DFT results

Formula, Symmetry, Case, expt., Functional, Cell volume per atom [Å3/atom]
NbSiAs, P4/nmm, "biaxial ε_∥ = -2%, (001) plane", unstrained NbSiAs (P4/nmm): volume = 16.04 Å³/atom (diffraction), MACE-MPA-0 (machine-learned potential), 16
TiSiO4, Cmmm, -, -, DFT-PBEsol, 9
GeSi3, P3m1, -1% uniaxial strain along [0001], -, Tersoff (force field), 21
VTaN2 (vanadium tantalum nitride), Imm2, -, -, PET-OMat-S (machine-learned potential), 10
vacancy-ordered double perovskite Cs2SnBr6, Fm-3m, -, -, PET-OMat-S (machine-learned potential), 40
YAuSn intermetallic, P63mc, -, volume = 22.87 Å³/atom (diffraction), DFT-PBE, 24
Hg2S, Pn-3m, -, -, DFT (r2SCAN), 37
SrCd intermetallic, Pm-3m, -, volume = 32.07 Å³/atom (diffraction), PBE+SOC, 33
ordered Mg0.5Hg0.5S, P-4m2, "biaxial ε_∥ = +1%, (001) plane", -, DFT-PBE, 25
wurtzite AlN, P63mc, at 6 GPa, AlN (P63mc) at ambient pressure: volume = 10.43 Å³/atom (diffraction), MEAM (force field), 10
B2 IrAl, Pm-3m, "biaxial ε_∥ = -1.5%, (001) plane", -, DFT (r2SCAN), 13
zinc-blende InP, F-43m, -1.2% uniaxial strain along [110], unstrained InP (F-43m): volume = 25.41 Å³/atom (diffraction), PET-MAD-S 1.6 (machine-learned potential), 26
PbNb2O6 (lead niobium oxide), P-31m, -, PbNb2O6 (R3m): volume = 13.62 Å³/atom (diffraction), PET-OMAD-S (machine-learned potential), 14
LiPN2, I-42d, at 15 GPa, LiPN2 (I-42d) at ambient pressure: volume = 9.31 Å³/atom (diffraction), DFT-PBEsol, 8
B2 YAu, Pm-3m, -, volume = 22.54 Å³/atom (diffraction), DFT-PBEsol, 22
rock-salt SrS, Fm-3m, +1.5% biaxial strain in the (111) plane, unstrained SrS (Fm-3m): volume = 27.27 Å³/atom (diffraction), DFT (LDA), 26
TaNbGe (tantalum niobium germanide), P3m1, -, -, DFT (LDA), 17
Al4AsBi3, P-4m2, -, -, DFT-PBEsol, 29
ordered Mg0.5Zn0.5O, P-4m2, "biaxial ε_∥ = -0.8%, (100) plane", -, PET-OMat-S+D3(BJ) (machine-learned potential), 12
antiperovskite Ti3InC, Pm-3m, -, -, DFT-PBEsol, 15
Ru2TiAl intermetallic, P4/mmm, -, -, DFT (r2SCAN), 14
ZrMoC2 (zirconium molybdenum carbide), P-6m2, -, -, DFT (r2SCAN), 11
bcc Li, -, at 1 GPa, "Li (Im-3m) at ambient pressure: volume = 21.61 Å³/atom (293 K, diffraction)", MEAM (force field), 20
In2GaN3, I4/mmm, -, -, DFT-PBEsol, 12